We ran SevenNet-l3i5 (machine-learned potential) on Ba2TiPbO6 (Fm-3m) and found that its bulk modulus is 137 GPa.
We ran r²SCAN on HfVCN (R3m) and found that its density of states within about 0.2 eV of the Fermi level is 0.424 states/eV per atom and its mean Fermi velocity is 4.188 10⁵ m/s.
When the palladium bismuth selenide Pd3Bi2Se2 (#12) ((010) in-plane biaxial strain of +2%) is calculated with MACE-MPA-0 (machine-learned potential), the energy relative to the unstrained cell is 4.321 meV/atom and the mean in-plane stress, positive in tension is 1.424 GPa.
We ran LAK on the potassium lanthanum zirconium oxide KLaZr2O6 (#121) (biaxially strained by -3.6% in the (001) plane, cell otherwise fixed) and found that its mean electron effective mass is 1.08 electron masses.
When theta-Al2O3 (C2/m) (-1.6% uniaxial strain along [010]) is calculated with BLYP+D3(BJ), the calculated band gap is 5.17 eV. When unstrained Al2O3 (θ, C2/m) is measured, the band gap is 7.4 eV.
When the niobium zirconium tin oxide NbZrSnO6 (#156) is calculated with GGA-PBE, the density of states within about 0.2 eV of the Fermi level is 0.302 states/eV per atom.
We ran GGA-PBEsol on the ruthenium oxide Ru3O4 (#227) and found that its volume is 11.1 Å³ per atom.
We ran PET-OMat-S (machine-learned potential) on hexagonal vanadium diboride (uniaxial [1-100] strain of -1.6%) and found that its energy relative to the unstrained cell is 3.928 meV/atom and its uniaxial stress, positive in tension is -10.12 GPa.
We ran GGA-PBEsol on the strontium titanium niobium oxide Sr2TiNbO6 (#123) (uniaxial [001] strain of -2.4%) and found that its lattice constant a is 3.983 Å, its lattice constant c is 7.726 Å, its density is 5.581 g/cm³, its mean distance to the nearest neighbour is 2.105 Å, its shortest distance from Nb to its first shell of neighbours is 1.950 Å and its longest distance from Nb to its first shell of neighbours is 1.992 Å.
When the titanium chromium nitride Ti4CrN5 (#87) is calculated with HSE06, the calculated band gap is 0.00 eV.
We ran MACE-MPA-0 (machine-learned potential) on L12 Ni3Fe (#221) (uniaxial [001] strain of -0.5%) and found that its volume is 11.1 Å³ per atom. Experiment gives unstrained Ni3Fe (Pm-3m) a volume of 11.14 Å³/atom (diffraction).
When Al3As2Sb (I-4m2) is calculated with r²SCAN (remark: doubtful), the mean electron effective mass is 0.35 electron masses.
We ran revPBE+D3(BJ) on WZ aluminium arsenide ((0001) in-plane biaxial strain of +2%) and found that its volume is 22.9 Å³ per atom. When unstrained AlAs (F-43m) is measured, the volume is 22.67 Å³/atom (diffraction).
When HgCdSnSe2S2 (#5) is calculated with PET-OMAD-S (machine-learned potential), the bulk modulus is 26 GPa.
When Li6SiWSe8 (P-42m) is calculated with GGA-PBE, the density is 3.017 g/cm³, the mean distance to the nearest neighbour is 2.414 Å, the lattice constant a is 6.282 Å, the lattice constant c is 12.35 Å and the mean distance from the Se site to its first shell of neighbours is 2.461 Å.
We ran MACE-MPA-0 (machine-learned potential) on TiNb2N3 (Immm) and found that its bulk modulus is 287 GPa.
We ran HSE06 on lead zirconate titanate 50/50 (#99) and found that its calculated band gap is 3.78 eV.
We ran GGA-PBE on cubic perovskite barium ruthenium trioxide (#221) (uniaxial [111] strain of +1%) and found that its spin polarisation near the Fermi level is -0.77 %.
We ran GGA-PBE on hafnium germanate (#119) and found that its mean electron effective mass is 0.52 electron masses.
When the gallium aluminum nitride GaAlN2 (#156) ((0001) in-plane biaxial strain of +1%) is calculated with HSE06@PBE, the calculated band gap is 3.77 eV.
When In6AsSb5 (#156) (biaxially strained by +3% in the (0001) plane, cell otherwise fixed) is calculated with GGA-PBEsol, the energy relative to the unstrained cell is 18.40 meV/atom and the mean in-plane stress, positive in tension is 2.727 GPa.
We ran GGA-PBE on copper zinc tin sulphide (#82) (uniaxial [001] strain of +1.6%) and found that its lattice constant a is 5.437 Å, its lattice constant c is 11.11 Å, its density is 4.443 g/cm³, its mean distance to the nearest neighbour is 2.348 Å, its shortest distance from Zn to its first shell of neighbours is 2.372 Å and its longest distance from Zn to its first shell of neighbours is 2.372 Å. In the lab, unstrained Cu2ZnSnS4 (kesterite, I-4) shows a density of 4.547 g/cm³ (powder, X-ray density, X-ray diffraction). In the lab, unstrained Cu2ZnSnS4 (tetragonal, I-4) shows a = 5.436 Å.
We ran GGA-PBEsol on Hg3SeTe2 (P3m1) and found that its volume is 32.7 Å³ per atom.
When the lead niobium oxide PbNbO3 (#221) is calculated with BLYP, the density of states within about 0.2 eV of the Fermi level is 0.406 states/eV per atom.